DFT results

compound & space group & case & functional & remark & result & lab value \\
\hline
C₄H₁₂CuN₂O₄ & P2₁/c, monoclinic & under 2 GPa & rVV10 & doubtful & hole mass (harmonic mean over directions) 5.112 m_e & - \\
CsNbCl₆ & F4̄3m, cubic & - & DFT (PBEsol) & doubtful & mean electron effective mass 1.91 m_e & - \\
C₉H₈ClNO₃ & P1̄, triclinic & under 1.5 GPa & HSE06+D3 & - & lattice constant a 6.441 Å; lattice constant b 7.197 Å; lattice constant c 10.58 Å; density 1.662 g/cm³; mean distance to the nearest neighbour 1.163 Å; shortest distance from N to its first shell of neighbours 1.270 Å & C9H8ClNO3 (P-1): a = 6.796, b = 7.386, c = 10.817 Å (single crystal, 120 K, single-crystal X-ray diffraction, on the paper's own axes) \\
InB₃N₃P & Imm2, orthorhombic & - & rev-vdW-DF2 & - & density 3.402 g/cm³; mean distance to the nearest neighbour 1.578 Å; lattice constant a 2.562 Å; lattice constant b 10.01 Å; lattice constant c 8.386 Å; mean distance from the In site to its first shell of neighbours 2.193 Å & - \\
ZnTl₂CdF₆ & P4/mmm, tetragonal & under 3 GPa & r2SCAN meta-GGA & - & volume 15 Å³/atom & - \\
Mg2GaVO6 & R3 & - & DSH & - & calculated smallest direct gap 4.540 eV & - \\
SnBr₂ & Pnma, orthorhombic & -3% strain applied along the [001] axis & HSE06 hybrid DFT & - & calculated band gap 3.1 eV & unstrained SnBr2 (Pnma): band gap = 3.4 eV (powder, 300 K, diffuse reflectance) \\
Ti2TaVN2 & P4mm & - & r²SCAN+rVV10 & - & density of states within about 0.2 eV of the Fermi level 0.476 states/eV per atom & - \\
CoAgSn₆ & R3̄, rhombohedral & - & PET-OMat-S (machine-learned potential) & - & shear modulus (Hill average) 14.83 GPa; Young's modulus (Hill average) 40.43 GPa; elastic constant C11 83.34 GPa; elastic constant C12 50.60 GPa; elastic constant C13 43.40 GPa; elastic constant C33 44.62 GPa & - \\
Zr₆O₂N & P3̄1m, trigonal & - & SevenNet-0 (machine-learned potential) & - & volume 16 Å³/atom & - \\
Ni₂In & Cmcm, orthorhombic & +1.5% strain applied along the [100] axis & PET-MAD-S 1.6 (machine-learned potential) & - & energy relative to the unstrained cell 0.703 meV/atom; uniaxial stress, positive in tension 1.142 GPa & - \\
K₂SeCl₂Br₄ & I4/m, tetragonal & - & r²SCAN0 & - & calculated band gap 3.4 eV & - \\
SrMgLi2Ga2 & P-3m1 & - & r2SCAN meta-GGA & - & density of states within about 0.2 eV of the Fermi level 0.430 states/eV per atom & - \\
CsRb₃P₂Br₁₀ & Pmm2, orthorhombic & - & r²SCAN+D4 & - & hole mass (harmonic mean over directions) 1.734 m_e & - \\
LiYTi₂O₆ & R3, rhombohedral & uniaxial [112̄0] strain of +1%, laterally clamped & r2SCAN meta-GGA & doubtful & hole mass (harmonic mean over directions) 6.656 m_e & - \\
In₃AlGaPAs₄ & C2, monoclinic & (100)-plane biaxial strain: -4.5% & r2SCAN meta-GGA & - & volume 24 Å³/atom & - \\